Crystal; Symmetry; System; Method; Remark; Result; measured
rhombohedral InAlGa₂O₆; No. 146; -; LDA (VWN); -; computed smallest direct gap 2.870 eV; -
orthorhombic MgCdHg₂Se₄; No. 25; -; r2SCAN meta-GGA; -; computed smallest direct gap 0.575 eV; -
CdMn2O3; C2/m; no spin; DFT-LDA; doubtful: it includes the strain energy of another functional's geometry; energy referenced to the solution from a ferromagnetic initial guess 479.4 meV per Mn atom; -
L11 NiCu; -; at 1.5 GPa; EAM (force field); -; frequency of the lowest Γ-point optical mode (negative values denote imaginary frequencies) 122.4 cm-1; -
rhombohedral Rb₃Au₃Sb₂; No. 166; uniaxially strained by -2.25% along [0001]; PBEsol+D3(BJ); -; me* 0.16 m0; -
rhombohedral NiPtAl₅; No. 160; -; EAM (force field); doubtful: it relaxed to a cell whose proportions differ from the given one's by over 8%; "C44 33.51 GPa; Poisson's ratio (Voigt–Reuss–Hill average) 0.324; vL (polycrystal) 4.836 km s⁻¹; transverse acoustic velocity vT in polycrystalline form 2.468 km s⁻¹; Debye characteristic temperature from elastic data 331.0 K"; -
sphalerite (ZnS); -; -; Stillinger-Weber (force field); -; volume 19.7 A^3/atom; volume 19.78 Å³/atom (diffraction)
hexagonal Pd₆GeSi₂; No. 189; -; MACE-MPA-0 (machine-learned potential); -; "Voigt–Reuss–Hill shear modulus 42.68 GPa; Hill-averaged Young's modulus 118.0 GPa; C11 222.1 GPa; C12 154.7 GPa; C13 151.6 GPa; C33 167.7 GPa"; -
LuFePt; Imma; -; PET-OMat-S (machine-learned potential); -; "Voigt–Reuss–Hill shear modulus 62.58 GPa; Hill-averaged Young's modulus 159.5 GPa"; -
rhombohedral InTe; No. 160; -; HSE06+D4; -; computed band gap Eg 0.83 eV; InTe (tetragonal TlSe-type, I4/mcm): band gap 0.4 eV (77 K, scanning tunnelling spectroscopy)
trigonal Ge₂VSbTe₅; No. 156; -; rVV10; -; magnetic moment 0.23 Bohr magnetons per atom; -
orthorhombic Ba₂SiO₄; No. 62; at 1.5 GPa; DFT (PBEsol); doubtful; reciprocal of the direction-averaged inverse hole effective mass 2.584 m0; -